| formula | space group | system | theory | remark | result | experimental value |
|---|---|---|---|---|---|---|
| Ba2In2Bi2P | C2/m | (010) surface, 4.3 Å film | PBEsol | - | density of states N(E) averaged over approximately EF ± 0.2 eV 0.518 states/eV per atom | - |
| Sc4AgZn(110) | P4/mmm, #123 | thickness t = 6.9 Å | LDA | doubtful: it includes the strain energy of another functional's geometry | E_surf 1.24 J/m² | - |
| Si6C5Ge | P-4m2 | neutral C vacancy (site 3 of 3), 48-atom cell | PBEsol | doubtful: the cell's symmetry or starting geometry may have kept it from a lower structure | density of states N(E) averaged over approximately EF ± 0.4 eV 0.181 states/eV per atom | - |
| Au3Ag2 | I4/mmm, #139 | - | PET-OMat-S (machine-learned potential) | - | bulk elastic modulus 114 GPa | - |
| Hf3Zr2S6Se4 | P3m1, #156 | neutral v_Zr (next to 6 S), vs. pure elements, 45 atoms/cell | rVV10 | - | E_f 6.99 eV | - |
| Fe2Co2PtNi(10-10) | P-3m1, #164 | thickness t = 3.5 Å | r2SCAN | - | work function Φ 4.15 eV | - |
| V6Mo(11-20) | R-3, #148 | thickness t = 16.7 Å | HSE06 | - | density of states N(E) averaged over approximately EF ± 0.2 eV 0.979 states/eV per atom | - |
| Ga2AlP3 | Cc, #9 | - | HSE06 | - | atomic volume 20.5 Å³/atom | - |
| Ba2ScSbO6 | Fm-3m | Ge substituting for Sb, 1 in 4 | r2SCAN+rVV10 | - | largest single-site spin moment (m_max) 0.098 μ_B | - |
| tetragonal lanthanum vanadate | - | Sb_V, substitution level 1/6 | PBEsol | - | calculated widest gap in the density of states around EF 3.176 eV; calculated highest occupied to lowest unoccupied eigenvalue gap 3.176 eV | undoped LaVO4 (monoclinic monazite, P21/c): band gap 3.4 eV (powder, 300 K, diffuse reflectance) |
| YScIn2N4 | P4mm, #99 | Hg_In (site 1 of 2), substitution level 1/8 | WC | doubtful | net spin magnetic moment per cell 0.337 μ_B; largest single-site spin moment (m_max) 0.046 μ_B | - |
| Co2Ge3O8 | C2/m | (100) surface, 14.3 Å film | PBEsol | - | total magnetic moment per atom 0.46 μB/atom | - |
| LiLaGe2(001) | Pnma, #62 | thickness t = 10.8 Å | r2SCAN | - | E_surf 1.04 J/m² | - |
| La3Cu(110) | P4/mmm, #123 | thickness t = 5.1 Å | HSE06 | - | work function Φ 2.75 eV | - |
| MnFe4(001) | Fmmm, #69 | thickness t = 9.9 Å | MACE-MPA-0 (machine-learned potential) | - | E_surf 2.24 J/m² | - |
| Ga5N2P3(100) | Imm2, #44 | thickness t = 5.4 Å | r2SCAN | - | conduction band minimum below the vacuum level 4.40 eV | - |
| tristrontium dibismuthide(11-20) | P-3m1, #164 | thickness t = 8.4 Å | r2SCAN+SOC | - | IP 3.29 eV | - |
| Fe5Si | P4/mmm | - | HSEsol | - | total magnetic moment per atom 2.22 μB/atom | - |
| RbAuTe | P6_3/mmc, #194 | I_Te, substitution level 1/8 | SG4 | - | substitution energy E_sub 0.52 eV | - |
| YPt5Pd2 | Pbam, #55 | Zn_Pd, substitution level 1/8 | vdW-DF-cx | doubtful: it includes the strain energy of another functional's geometry | substitution energy E_sub -0.81 eV | - |
| MnPtS2O8 | C2/m | - | HSEsol | doubtful | me* 3.20 m0 | - |
| Zr3In2Al | P4/mmm | neutral H interstitial, 24-atom cell | r2SCAN | - | density of states N(E) averaged over approximately EF ± 0.4 eV 0.580 states/eV per atom | - |
| Cs2RbGaF6(110) | Fm-3m, #225 | thickness t = 6.5 Å | r2SCAN+rVV10+SOC | doubtful: it includes the strain energy of another functional's geometry | E_surf 0.40 J/m² | - |
| Hf2AgS4 | Fd-3m | - | HISS | - | density of states N(E) averaged over approximately EF ± 0.4 eV 0.332 states/eV per atom; modulus of rigidity (Hill average) 22.33 GPa; VRH-averaged elastic modulus E 61.65 GPa; elastic tensor component C11 107.9 GPa; elastic tensor component C12 75.11 GPa; elastic tensor component C44 27.44 GPa | - |
| K2AgVSe4(100) | Fddd, #70 | thickness t = 7.3 Å | LDA | doubtful: it includes the strain energy of another functional's geometry | E_surf 0.94 J/m² | - |
| AgCuGa4(101) | P4/mmm, #123 | thickness t = 13.7 Å | HSE06 | doubtful: it includes the strain energy of another functional's geometry | E_surf 0.78 J/m² | - |
| Cu3Zn(0001) | P6_3/mmc, #194 | thickness t = 8.4 Å | PET-MAD-S 1.6 (machine-learned potential) | - | E_surf 1.46 J/m² | - |
| Ti3Ge2 | P4/mbm | - | PBEsol | - | density of states N(E) averaged over approximately EF ± 0.4 eV 0.806 states/eV per atom | - |
| GaAl4B3N8 | Cm, #8 | neutral v_Al (site 3 of 4), supercell size: 48 atoms | r2SCAN+D3(BJ)-ATM | - | net spin magnetic moment per cell 3 μ_B; largest single-site spin moment (m_max) 0.577 μ_B | - |
| ZrTaC2 | C2/m | - | PBEsol | - | unit cell dimension a 10.66 Å; unit-cell parameter b 3.213 Å; lattice constant c 5.571 Å | - |
| BaRa3Te4 | Pm-3m, #221 | - | r2SCAN+rVV10 | - | atomic volume 46.1 Å³/atom | - |
| Ti3Rh2In3 | P-62m, #189 | neutral v_In, supercell size: 24 atoms | PBEsol | - | density of states N(E) averaged over approximately EF ± 0.4 eV 0.787 states/eV per atom | - |